DFT results

Formula	Symmetry	Case	Theory	Remark	Mean atomic volume [Å³ per atom]	lab value
Cu<sub>2</sub>MnSiS<sub>3</sub>Se	Cm, monoclinic	under an applied pressure of 7.5 GPa	HSE	-	18	-
Ta<sub>4</sub>Mo<sub>3</sub>	I4/mmm, tetragonal	-2% [100] uniaxial strain	r²SCAN-L	-	17	-
epsilon-Bi<sub>2</sub>O<sub>3</sub>	Pccn, orthorhombic	-	GGA-PBEsol	-	17	volume = 17.62 Å³/atom (293 K, diffraction)
FeRhO4	I41md	-	r²SCAN	doubtful	10	-
SrPb4Se4S	Immm	-	PET-MAD-S 1.6 (machine-learned potential)	-	29	-
Li3NbS2Se2	Cc	Cc order with 53% unlike pairs	MACE-MPA-0+D3(BJ) (machine-learned potential)	-	27	-
Mn5Pt4Au	P4/mmm	spins alternating (100) planes	GGA-PBEsol	-	14	-
Eu<sub>2</sub>BiSb<sub>2</sub>	Immm, orthorhombic	+2% [010] uniaxial strain	PET-OMat-S (machine-learned potential)	-	32	-
HfZr<sub>2</sub>Pt<sub>4</sub>Bi<sub>4</sub>	C2, monoclinic	-	r²SCAN	-	25	-
inverse perovskite La<sub>3</sub>InO	-	-	GGA-PBEsol	-	25	-
BeZnTe<sub>2</sub>	P-4m2, tetragonal	under biaxial strain of +1.5% in the (001) plane	PET-OMat-S+D3(BJ) (machine-learned potential)	-	25	-
LaSm<sub>3</sub>N<sub>4</sub>	Pm-3m, cubic	-2.4% [110] uniaxial strain	GGA-PBEsol	-	16	-
Mg<sub>5</sub>ZnSTe<sub>5</sub>	P3m1, trigonal	-	r²SCAN	-	31	-
Ti<sub>3</sub>Ir	Fm-3m, cubic	-	SevenNet-0 (machine-learned potential)	not the ground state	16	Ti3Ir (Pm-3n): volume = 15.64 Å³/atom (diffraction)
Co<sub>2</sub>PtGeSi<sub>2</sub>	P4/mmm, tetragonal	-	GGA-PBEsol	-	12	-
PbGe<sub>2</sub>Si<sub>3</sub>N<sub>8</sub>	Pm, monoclinic	-	r²SCAN	-	12	-
cubic Laves phase CaRh<sub>2</sub>	-	-	GGA-PBEsol	-	17	-
Hf<sub>5</sub>FeZn<sub>4</sub>	P4/mmm, tetragonal	-	SevenNet-l3i5 (machine-learned potential)	doubtful: it relaxed to a cell whose proportions differ from the given one's by over 8%	18	-
Hg3S2Se	R3m	-	r²SCAN+SOC	-	27	-
PtIr5Al6	Cmmm	-	r²SCAN	-	14	-
C<sub>18</sub>H<sub>10</sub>S<sub>4</sub>	P-1, triclinic	under an applied pressure of 4 GPa	rVV10	-	10	-
Ge5Se7	C2/m	+1% uniaxial strain along [100]	GGA-PBEsol	-	22	-
C<sub>16</sub>H<sub>8</sub>Br<sub>8</sub>GaS<sub>4</sub>Se<sub>8</sub>	C2/c, monoclinic	-1% [001] uniaxial strain	rVV10	-	19	unstrained C16H8Br8GaS4Se8 (C2/c): volume = 19.03 Å³/atom (293 K, diffraction)
Al<sub>5</sub>Ga<sub>3</sub>N<sub>6</sub>Sb<sub>2</sub>	Cm, monoclinic	-	PET-OMAD-S (machine-learned potential)	-	14	-
CdClI	P-1	-	HSE06+D3	-	32	-
Na<sub>3</sub>CrI<sub>6</sub>	P-31c, trigonal	-	PET-OMat-S (machine-learned potential)	-	38	-
In<sub>2</sub>Te	Fmm2, orthorhombic	-	r²SCAN	doubtful	33	-
Ba<sub>2</sub>Au<sub>6</sub>In	Fm-3m, cubic	-	GGA-PBEsol	-	25	-
MnSe	P6<sub>3</sub>mc, hexagonal	-	HSE	not the ground state	26	volume = 24.70 Å³/atom (diffraction)
perovskite SrFeO<sub>3</sub>	-	-	GGA-PBEsol	-	11	-
Bi<sub>2</sub>TeO<sub>6</sub>	Cmce, orthorhombic	-	r²SCAN	-	13	-
Y<sub>2</sub>SnTe<sub>4</sub>	Cm, monoclinic	under an applied pressure of 1.5 GPa	r²SCAN	-	34	-